DFT results

## calcium peroxide (CaO2) (#142)
r2SCAN+rVV10 results
B0: 105 GPa

## alpha-trititanium pentoxide
r2SCAN+U results
B0: 186 GPa

## Sn3As4 (#215)
r2SCAN results
B0: 42 GPa

## cinnabar-type HgSe (P3121)
r2SCAN results
B0: 15 GPa
experiment: HgSe (F-43m): bulk modulus = 50 GPa

## Ni2FeS3 (#189)
r2SCAN results
B0: 105 GPa

## Pd5SnTe2 (#139)
r2SCAN+rVV10 results
B0: 55 GPa

## Ca5SnSi2O8I4 (#1)
r2SCAN results
B0: 36 GPa

## Bi6PoO12 (#148)
r2SCAN results
B0: 68 GPa

## W2Tc5Ge2 (#63)
r2SCAN results
B0: 273 GPa

## NdNiGe3 (#65)
r2SCAN results
B0: 103 GPa

## MnIrSn (#63)
r2SCAN results
B0: 144 GPa

## molybdenum sulfide selenide (MoSeS) (#164)
r2SCAN+rVV10 results
B0: 51 GPa

## Ba3Ga2Ge4 (#63)
r2SCAN results
B0: 46 GPa

## BeB2C2 (#59)
r2SCAN results
B0: 202 GPa

## Zr2V2C3 (#12)
r2SCAN results
B0: 207 GPa

## LaNi2Si2 (#139)
r2SCAN results
B0: 124 GPa

## iron monosilicide (FeSi) (#221)
r2SCAN results
B0: 271 GPa
experiment: bulk modulus = 225 GPa (powder, experimental equation of state to 67 GPa)

## sodium cobalt oxide (NaCoO2) (#186)
r2SCAN+U results
B0: 157 GPa

## NaYSnTe3 (C2/m)
r2SCAN+rVV10 results
B0: 39 GPa

## NaCl-type strontia
r2SCAN results
B0: 94 GPa
experiment: bulk modulus = 91 GPa

## LuTa7O19 (P-6c2)
r2SCAN results
B0: 202 GPa

## Rb2CdSnTe4 (I-42m)
r2SCAN+rVV10 results
B0: 20 GPa

## Fe3Ge2O8 (C2/m)
r2SCAN+U results
B0: 89 GPa

## rubidium disilicate (Rb2Si2O5) (#215)
r2SCAN results
B0: 34 GPa

## bismuth pyrotitanate (Bi2Ti2O7) (#46)
r2SCAN results
B0: 119 GPa

## ZnHf2S4 (#227)
r2SCAN results
B0: 98 GPa

## SrHfV2MoO11 (#9)
r2SCAN results
B0: 53 GPa

## silicon dioxide (SiO2) (#217)
r2SCAN results
B0: 20 GPa
experiment: SiO2 (amorphous): bulk modulus = 38 GPa (293 K)

## CuAl3Sb2Te2 (#26)
r2SCAN results
B0: 55 GPa

## Li2Cu3Ag (#166)
r2SCAN results
B0: 78 GPa

## anti-ThCr2Si2-type La2BiO2
r2SCAN+rVV10 results
B0: 67 GPa

## ordered Ga0.6Al1.4Se3 (#8)
r2SCAN results
B0: 11 GPa